When NaAgO in I4/mmm (started as I-4m2) is calculated with DFT (LDA), the volume is 16.0 Å³ per atom. Experimentally, it has a volume of 17.43 Å³/atom (diffraction).
We ran DFT-PBE on Co2 Fe2 Mn1 in Fmmm, orthorhombic (-1% biaxial strain in the (001) plane) and found that its volume is 11.1 Å³ per atom.
We ran DFT-PBEsol on Mn1 Ni2 P2 Sc1 in Pmn21, orthorhombic (+3% biaxial strain in the (001) plane) and found that its volume is 12.9 Å³ per atom.
We ran DFT-PBEsol on Li1 Na1 Nb2 O6 in R3, rhombohedral (at 1.5 GPa) and found that its volume is 11.2 Å³ per atom.
When Au3 K1 O2 in P-3m1, trigonal is calculated with MACE-MPA-0 (machine-learned potential) (remark: doubtful: it relaxed to a cell whose proportions differ from the given one's by over 8%), the volume is 25.9 Å³ per atom.
We ran MACE-MPA-0 (machine-learned potential) on O5 Ta2 in I4/mmm, tetragonal and found that its volume is 19.0 Å³ per atom. Measurements on O5 Ta2 (Pmmm) find a volume of 12.73 Å³/atom (diffraction).
We ran DFT-PBE on defect chalcopyrite ZnGa2S4 (+2% biaxial strain in the (001) plane) and found that its volume is 22.4 Å³ per atom.
We ran DFT-PBEsol on Mo2 N3 V1 in P-6m2, hexagonal (+0.8% biaxial strain in the (11-20) plane) and found that its volume is 9.5 Å³ per atom.
When La2 Nb1 O8 Ta1 in P2, monoclinic is calculated with MACE-MPA-0+D3(BJ) (machine-learned potential), the volume is 13.8 Å³ per atom.
When half-Heusler MgAuSn (+2.4% uniaxial strain along [110]) is calculated with DFT-PBEsol, the volume is 22.2 Å³ per atom. In experiments on unstrained MgAuSn (F-43m), the volume is 21.95 Å³/atom (diffraction).
We ran DFT-PBEsol on Br5 Cs3 Mn1 in I4/mcm, tetragonal and found that its volume is 38.4 Å³ per atom. When Br5 Cs3 Mn1 (I4/mcm) is measured, the volume is 39.83 Å³/atom (diffraction).
We ran r2SCAN+D3(BJ) on O4 Ru1 in C2/c, monoclinic and found that its volume is 14.6 Å³ per atom.
We ran DFT-PBE on Mo1 Si8 V1 W2 in P2/m, monoclinic (+2% biaxial strain in the (010) plane) and found that its volume is 14.0 Å³ per atom.
We ran rev-vdW-DF2 on Mg1 O6 Sn5 in P4mm, tetragonal and found that its volume is 17.9 Å³ per atom.
When MnZnTe3O8 in C2 is calculated with PBE+U, the volume is 16.0 Å³ per atom.
We ran SevenNet-0 (machine-learned potential) on Co2 Fe2 Ni3 Pt1 in Pmm2, orthorhombic (-1.6% uniaxial strain along [100]) and found that its volume is 11.7 Å³ per atom.
When orthorhombic NiGe (-1.6% uniaxial strain along [100]) is calculated with DFT-PBE, the volume is 13.7 Å³ per atom. Measurements on unstrained NiGe (Pnma) find a volume of 13.40 Å³/atom (diffraction).
We ran EAM (force field) on Cu2 Ta1 Zr1 in P4mm, tetragonal and found that its volume is 15.4 Å³ per atom.
When In1 Mg1 Pd2 in Fm-3m, cubic is calculated with DFT-PBE, the volume is 17.1 Å³ per atom.
When Ca1 O2 Pb1 in Pmma, orthorhombic is calculated with revPBE, the volume is 17.0 Å³ per atom.
We ran PET-OMAD-S (machine-learned potential) on Pb1 Si1 in I-4m2, tetragonal and found that its volume is 23.6 Å³ per atom.
We ran MACE-MPA-0 (machine-learned potential) on Fe2 Mn1 Ni9 in Cmmm, orthorhombic and found that its volume is 11.2 Å³ per atom.
When C1 Ta2 in P-31m, trigonal is calculated with DFT-PBE, the volume is 14.0 Å³ per atom. In experiments on C1 Ta2 (P-3m1), the volume is 13.77 Å³/atom (293 K, diffraction).
We ran DFT-PBE on O6 Pb1 Sc2 Zr1 in P4/mmm, tetragonal and found that its volume is 13.0 Å³ per atom.